Simulation summary

MoN2Nb in P321 by MACE-MPA-0 (machine-learned potential) → bulk modulus 314 GPa
ordered Ge0.25Si0.75O2 in Pmmm, +2.4% biaxial strain in the (001) plane by HSE06@PBE → calculated band gap 5.31 eV
Li5ScN2Te in P4/mmm by PET-OMat-S (machine-learned potential) → formation energy -0.74 eV/atom
wurtzite cadmium monosulfide, +2.4% biaxial strain in the (0001) plane, other dimensions held by TPSS → calculated band gap 1.32 eV [experiment: unstrained CdS (hexagonal, P63mc): band gap = 2.42 eV]
CuScW2O8 in P2 by CHGNet 0.3.0+D3(BJ) (machine-learned potential) → volume 11.6 Å³/atom
ordered GaP0.5Sb0.5 in R3m, -2% biaxial strain in the (0001) plane by GGA-PBEsol → density of states within about 0.2 eV of the Fermi level 0.049 states/eV per atom, energy relative to the unstrained cell 9.181 meV/atom, mean in-plane stress, positive in tension -3.013 GPa
ordered SnS1.25Se0.75 in P3m1, -1% biaxial strain in the (0001) plane by PBE+D3(BJ) (remark: doubtful: the gap is so narrow that the bands may be inverted) → hole mass (harmonic mean over directions) 0.558 m_e
NbO6Pb2Sc in Amm2, +1% biaxial strain in the (001) plane by MACE-MPA-0 (machine-learned potential) → volume 14.7 Å³/atom
bcc indium metal by GGA-PBEsol → volume 25.9 Å³/atom [experiment: In (I4/mmm): volume = 25.49 Å³/atom (diffraction)]
HfN4Si2 in I-42d by GGA-PBE → volume 10.6 Å³/atom
rhombohedral Bi in R-3m by GGA-PBE → lattice constant a 4.585 Å, lattice constant c 12.14 Å, density 9.421 g/cm³, mean distance to the nearest neighbour 3.108 Å [experiment: a = 4.55, c = 11.86 Å (trigonal), density = 9.8 g/cm³ (native bismuth)]
ordered GaP0.5As0.5 in P3m1, at 1.5 GPa by r2SCAN meta-GGA → volume 21.3 Å³/atom
SrMgH4 in Cmc21, at 2 GPa by HSE06 hybrid DFT → calculated band gap 3.58 eV
CoNi2Si6 in P-3m1, +6.75% shear strain between [1-100] and [0001] by DFT-LDA → density of states within about 0.2 eV of the Fermi level 0.193 states/eV per atom, energy relative to the unstrained cell 13.71 meV/atom, shear stress 5.263 GPa
Ni2In-type dirubidium sulfide by GGA-PBE → calculated band gap 2.18 eV
GeO4Ti in Pmmm, -2% uniaxial strain along [100] by HSE06 hybrid DFT → calculated band gap 3.08 eV
Al2GaN3 in P3m1, +1% biaxial strain in the (0001) plane by HSE06@PBE → calculated smallest direct gap 4.019 eV [experiment: Al2GaN3 (alloy, P63mc): band gap = 4.87 eV (film, optical transmittance and reflectance)]
Ge3In4O14Si in R-3m, -3% uniaxial strain along [1-100] by GGA-PBE → mean transverse strain 1.048 %
CaHfIrO6Sr in I-4 by GGA-PBEsol → density of states within about 0.2 eV of the Fermi level 0.441 states/eV per atom, spin polarisation near the Fermi level -47.86 %, largest spin moment on one atom 0.528 μB
CNa4O6Zr in C2, -1.5% biaxial strain in the (010) plane by GGA-PBE → lattice constant a 10.97 Å, lattice constant b 6.128 Å, lattice constant c 6.210 Å, density 2.768 g/cm³, mean distance to the nearest neighbour 1.826 Å, shortest distance from Na to its first shell of neighbours 2.212 Å
GeSc2Te4 in I-4m2 by PET-MAD-S 1.6 (machine-learned potential) → formation energy -0.95 eV/atom
Ba2O6TiZr in P4/mmm by DFT-LDA → calculated band gap 1.85 eV [experiment: Ba2O6TiZr (alloy, Pm-3m): band gap = 3.3 eV (diffuse reflectance)]
V2O5 (divanadium pentoxide) in I4/mmm by GGA-PBE → density of states within about 0.2 eV of the Fermi level 0.308 states/eV per atom
BP (boron monophosphide) in P-6m2 by rVV10 → volume 16.7 Å³/atom [experiment: BP (F-43m): volume = 11.68 Å³/atom (diffraction)]
diamond (carbon) by PBE+SOC → calculated band gap 4.13 eV [experiment: band gap = 5.33 eV (diamond)]
Cd4SSeTe2 in Pm by HSE06@PBE → calculated band gap 0.77 eV
In2GaAlO6 in R3, at 6 GPa by SevenNet-0+D3(BJ) (machine-learned potential) → volume 10.7 Å³/atom
GaS3Zr2 in P-3m1, at 0.5 GPa by GGA-PBEsol → density of states within about 0.2 eV of the Fermi level 0.289 states/eV per atom
ZrN in P63/mmc by LAK → volume 12.4 Å³/atom [experiment: ZrN (Fm-3m): volume = 11.99 Å³/atom (diffraction)]
CCrMn2Si in I4/mcm by GGA-PBE → formation energy -0.21 eV/atom
Mo2SSe7W2 in Cm, +1.5% biaxial strain in the (100) plane by CHGNet 0.3.0+D3(BJ) (machine-learned potential) → energy relative to the unstrained cell 6.200 meV/atom, mean in-plane stress, positive in tension 3.193 GPa
Si8TaTi3 in Cm by GGA-PBE → calculated band gap 0.00 eV